Simulation summary

compound & space group & case & theory & volume [Å³ per atom] & experiment \\
\hline
half-Heusler PtSnTi & F-43m & - & r²SCAN+rVV10 & 19.6 & volume 19.48 Å³/atom (diffraction) \\
Y12Co6Bi & Im-3 & - & r²SCAN & 24.5 & - \\
Ca4In2N & I41/amd & - & r²SCAN & 24.8 & - \\
MnFe3Al4 & P4/mmm & no spin & r²SCAN & 11.6 & - \\
rhombohedral CuScTe2 & R3m & - & r²SCAN & 26.4 & - \\
tetragonal Fe2Si2Y & I4/mmm & - & r²SCAN+rVV10 & 15.5 & - \\
sulvanite Cu3NbTe4 & - & - & r²SCAN+rVV10 & 25.8 & - \\
orthorhombic AlZn2Zr2 & Cmmm & - & r²SCAN & 17.8 & - \\
rhombohedral N2Ti3 & R-3c & - & r²SCAN & 11.1 & - \\
alpha-CrO4P & - & - & r²SCAN+U & 11.9 & volume 11.74 Å³/atom (diffraction) \\
tetragonal HgO8ThV2 & I-4m2 & - & r²SCAN & 14.2 & - \\
tetragonal OV8 & P42/mnm & - & r²SCAN & 12.4 & - \\
cubic BiORa3 & Pm-3m & - & r²SCAN+rVV10 & 35.0 & - \\
rhombohedral Ca4O6Pd & R-3c & - & r²SCAN & 12.6 & - \\
orthorhombic Ag2BaS4Si & I222 & - & r²SCAN+rVV10 & 22.6 & - \\
monoclinic AgAlSTe & Cc & - & HSEsol & 24.9 & - \\
Mg3HgS4 & P-43m & - & HSE & 23.4 & - \\
cubic Mg5Pd10Si16 & F-43m & - & r²SCAN & 16.1 & volume 16.09 Å³/atom (diffraction) \\
Zn3In2Te6 & C2 & - & r²SCAN & 32.3 & - \\
hexagonal GeS2 & P63mc & - & HSE06+D3 & 18.8 & GeS2 (I-42d): volume 22.88 Å³/atom (diffraction) \\
tetragonal MnTi2 & I4/mmm & - & r²SCAN & 14.7 & - \\
hexagonal Al4SSe3 & P63mc & - & r²SCAN+rVV10 & 24.2 & - \\
rhombohedral B2CaO6Ti & R-3 & - & r²SCAN & 10.4 & - \\
monoclinic BaS2 & C2/c & - & HSEsol & 28.6 & volume 29.04 Å³/atom (diffraction) \\
Sm2Ti2O7 & Fd-3m & - & HSE & 12.1 & - \\
tetragonal NbO4Ru & I41md & - & r²SCAN & 11.2 & - \\
tetragonal As2Pd4Sr & P42/mnm & - & r²SCAN & 17.9 & - \\
monoclinic HNaO8P2Ti & Pc & - & r²SCAN+U & 11.2 & - \\
orthorhombic CsNaO3Ti & Cmcm & - & r²SCAN+rVV10 & 15.5 & - \\
orthorhombic B2RuSc & Pnma & - & r²SCAN & 11.2 & - \\
monoclinic MoN3Y & C2/c & - & HSE & 15.0 & - \\
tetragonal CoFeGe2Ho & I-4m2 & - & r²SCAN & 16.2 & - \\